Computed values

Compound	Symmetry	Case	Method	Volume [Å³ per atom]	experimental value
Bi2S2Se	R-3m	+0.8% uniaxial strain along [1-100]	PET-OMat-S+D3(BJ) (machine-learned potential)	26.7	-
Cd₅SSe₃Te	No. 160	under uniaxial strain of -2.4% in the [112̄0] direction	Stillinger-Weber (force field)	27.9	-
Cd₆Se₃STe₂	No. 5	-	HSE06 hybrid DFT	30.4	-
L12 TiIr₃	-	-	r2SCAN-L	14.5	volume 14.21 Å³/atom (diffraction)
baddeleyite-type TiO2	P21/c	-	DFT (PBEsol)	9.5	volume 8.68 Å³/atom (diffraction)
BaPtCuZn	R3m	-	DFT (PBEsol)	22.3	-
SrLaInSn	F-43m	-	PET-OMat-S (machine-learned potential)	31.9	-
Al₃P₂Sb	No. 119	under biaxial strain of +2% in the (001) plane	PET-OMat-S (machine-learned potential)	24.1	-